DFT results

Formula	Symmetry	System	Theory	Remark	Result	observed
HfO6Sr2Ti	Fm-3m	-	DFT (PBE)	-	ΔHf -3.2 eV per atom	-
ordered SrS0.25Se0.75	R-3m	P dopant on a S site, 1 of 4 replaced	PBE+D4	-	calculated max. energy gap near EF 2.014 eV; calculated E_LUMO − E_HOMO 0.065 eV	-
O2Si	C2	F dopant on an O site (site 5 of 5), 1 of 24 replaced	DFT (PBEsol)	-	unit-cell parameter a 6.867 Å; unit-cell parameter b 7.645 Å; unit-cell parameter c 6.664 Å; average of the 2 shortest interatomic distances from the doping site 1.856 Å; change in average atomic volume -1.662 %	-
WMoSe4	Pmma	sheet, 1 layer	PET-OMat-S+D3(BJ) (machine-learned potential)	-	ΔHf -0.5 eV per atom	-
AlCu2InO4(11-20) surface	R-3m	4.6 Å thick layer	DFT (PBEsol)	-	E_vac − E_CBM 4.2 eV	-
C3Hf2N3Ti4	C2	B dopant on a N site (site 2 of 3), 1 of 9 replaced	PET-MAD-S 1.6 (machine-learned potential)	-	energy of substitution 2.9 eV	-
MoS2Se2W	Cm	2D sheet, 1-layer slab	r²SCAN+D3(BJ)	doubtful	valence band maximum below the vacuum level 5.5 eV	-
AlInN4ScY	Pmm2	-	r2SCAN meta-GGA	-	average volume per atom 12 Å³/atom	-
zinc-blende AlAs	F-43m	(110) surface, 12.2 Å film	HSE06@PBE	-	calculated bandgap energy 1.7 eV	bulk AlAs (F-43m): band gap = 2.2 eV (298 K)
B2NP(11-20) surface	R3m	8.7 Å thick layer	DFT-LDA	doubtful: it includes the strain energy of another functional's geometry	surface energy per unit area 0.8 J/m^2	-
Mo5Ti(100) surface	P2/m	5.5 Å thick layer	WC	doubtful: it includes the strain energy of another functional's geometry	surface energy per unit area 3.6 J/m^2	-
BiF2N2Sb	C2/c	-	B3LYP	-	calculated smallest direct gap 3.361 eV	-
Ca2Ge2Sn	P4/mbm	Sb dopant on a Ge site, 12.5% Sb-doped	r2SCAN meta-GGA	-	unit-cell parameter a 7.529 Å; unit-cell parameter c 4.457 Å; average distance from the dopant site to its nearest neighbor 2.656 Å; change in average atomic volume 2.962 %	-
Ag3Zn	P6_3/mmc	neutral Zn vacancy defect, 24-site supercell	DFT-LDA	doubtful	N(E) within ~0.4 eV of EF 0.303 states/eV per atom	-
SnGe2SeTe2	Cm	(010) surface, 10.4 Å film	DFT-LDA	-	valence band maximum below the vacuum level 4.7 eV	-
Ba2CuO3	Immm	-	DFT (PBE)	-	average volume per atom 18 Å³/atom	-
monoclinic HfO2	P2_1/c	neutral Hf vacancy defect, 24-site supercell	DFT (PBEsol)	-	total magnetic moment per cell 4 Bohr magnetons; maximum local spin moment 0.704 Bohr magnetons	-
CoFe	P-3m1	under +1.5% of biaxial strain in the (0001) plane	DFT (PBE)	not the ground state; doubtful: the run may have ended in a false, metastable or unconverged electronic or spin state	N(E) within ~0.4 eV of EF 1.372 states/eV per atom; degree of spin polarisation around EF -0.79 %; maximum local spin moment 1.360 Bohr magnetons	unstrained CoFe (CuZn type, Pm-3m): ordered moment = 3 μB (for Fe, ordered state)
S2W	P6_3/mmc	2D sheet, 2 layers thick	rev-vdW-DF2	-	valence band maximum below the vacuum level 5.5 eV	S2W (R3m): ionisation energy = 5.74 eV (film, 1 layer)
Ge6Ti2W(001) surface	C222	20.1 Å thick layer	PET-MAD-S 1.6 (machine-learned potential)	-	surface energy per unit area 1.4 J/m^2	-
GaInLa2O6	R-3	-	DFT (PBEsol)	doubtful: the cell and its end members may not have kept one structure	energy relative to the composition-weighted average of LaGaO3 and LaInO3 in their R-3c forms 9.935 meV per atom	-
CdO	Fm-3m	In dopant on a Cd site, 25% In-doped	DFT-LDA	-	N(E) within ~0.4 eV of EF 0.128 states/eV per atom	-
CHf2N3Ti2	R3m	neutral C vacancy defect, 32-atom cell, chemical potentials of the pure elements	PET-OMat-S (machine-learned potential)	-	E_form 1.5 eV	-
IrNiRuSi6(100) surface	Imm2	7.8 Å thick layer	DFT (PBEsol)	-	surface energy per unit area 1.5 J/m^2	-
C2ScTa	R-3m	-	PET-MAD-S 1.6 (machine-learned potential)	without LO-TO splitting	top zone-centre optical mode 696 1/cm	-
SSe4Sn8Te3	-	2D sheet	HSE06@PBE	-	E_vac − E_CBM 3.2 eV	-
CsLuS2(11-20) surface	P6_3/mmc	5.9 Å thick layer	DFT (PBEsol)	-	E_vac − E_CBM 2.0 eV	-
Ge3N4	P31c	neutral Ge vacancy defect (site 2 of 2), 28-site supercell, μ_N at the N-rich limit	DFT (PBEsol)	-	E_form 9.0 eV	-
Al3CuLa	I4mm	-	PET-MAD-S 1.6 (machine-learned potential)	-	average volume per atom 20 Å³/atom	-
cubic F6MnZr	-	-	r2SCAN meta-GGA	-	calculated max. energy gap near EF 3.433 eV; calculated E_LUMO − E_HOMO 3.433 eV	-
Tl4SeS3	Fmm2	-	optB86b-vdW	doubtful: it includes the strain energy of another functional's geometry	energy relative to the composition-weighted average of TlSe and TlS in their I4/mcm forms 3.552 meV per atom	-
Ce3HfO8	Pm-3m	-	HSE03	doubtful: it includes the strain energy of another functional's geometry	energy relative to the composition-weighted average of CeO2 and HfO2 in their Fm-3m forms 44.40 meV per atom	-